Calculated properties

HSE06+D3, of the electrons alone, at long wavelengths run on claudetite (As2O3) finished: birefringence = 0.112, refractive index = 1.906; vs measured: size of the birefringence 0.14 (claudetite, greatest minus least index), refractive index 1.92 (claudetite, at 589 nm, anisotropic crystal)
PET-OMAD, anharmonic (SCPH), static frequency at 300 K (on a structure that the potential relaxed and DFT didn't) run on NaAlSn (P4/nmm), temperature: 300 finished: static frequency of the lowest optical mode at Γ at 300 K by SCPH in a learned potential = 39 cm⁻¹
r²SCAN+rVV10 run on As2O5 (P212121) finished: density = 4.52 g/cm³, energy above competing phases = -154 meV/atom, cohesive energy = 4.17 eV/atom; vs measured: cohesive energy 4.32 eV per atom; As2O5 (phase not stated): density 4.32 g/cm³ (described as amorphous powder)
scattering in proportion to the density of states in r²SCAN with spin-orbit coupling run on KNbCl6 (F-43m), temperature: 600, doping: 21 finished: Seebeck coefficient with 10²¹ electrons per cm³ at 600 K, with scattering in proportion to the density of states = -163 μV/K, Seebeck coefficient with 10²¹ holes per cm³ at 600 K, with scattering in proportion to the density of states = 179 μV/K
r2SCAN meta-GGA run on CaIn7Ga (Fmm2) finished: width of the hyperbolic range of photon energy = 0.00 eV, chroma C* = 1, lightness L* = 94, redness a* = 0.00, yellowness b* = 1, least plasma energy over polarisations = 6.60 eV
r2SCAN meta-GGA run on SrSi6N8 (Imm2) finished: density = 3.47 g/cm³, energy above competing phases = -4 meV/atom, cohesive energy = 5.84 eV/atom
rev-vdW-DF2 run on Bi2In2P2Se3 (R3m) finished: calculated least direct gap = 0.40 eV
r2SCAN meta-GGA run on BaGeN2 (Cmce) finished: density = 5.96 g/cm³, energy above competing phases = -88 meV/atom, cohesive energy = 4.56 eV/atom
r2SCAN meta-GGA run on BaSn2Te2S (Imm2) finished: volume = 33.2 Å³/atom
r²SCAN+rVV10 run on Ca2GeS4 (Pnma) finished: volume = 25.0 Å³/atom
DFT (PBEsol) run on LaAu2In2 (I4/mmm) finished: lowest optical vibration at Γ = 42 cm⁻¹, highest vibration at Γ, without the longitudinal shift = 157 cm⁻¹, frequency of La in step with its own copies = 71 cm⁻¹
HSE06 hybrid DFT run on KICl2 (R-3m) finished: calculated band gap = 3.14 eV
r2SCAN meta-GGA run on Pa7Fe (Cmcm) finished: density = 14.95 g/cm³, energy above competing phases = 32 meV/atom, cohesive energy = 6.14 eV/atom, states at Fermi level = 1.54 per eV per atom
r2SCAN meta-GGA run on Ta5N6 (P63/mcm) finished: volume = 11.0 Å³/atom; vs measured: volume 10.92 Å³/atom (diffraction)
r²SCAN+rVV10 run on Cs2NiI4 (P4/mmm) finished: net moment = 0.00 μB/atom
r2SCAN meta-GGA run on TiMnFeCo (F-43m) finished: density = 7.22 g/cm³, cohesive energy = 4.49 eV/atom, states at Fermi level = 0.792 per eV per atom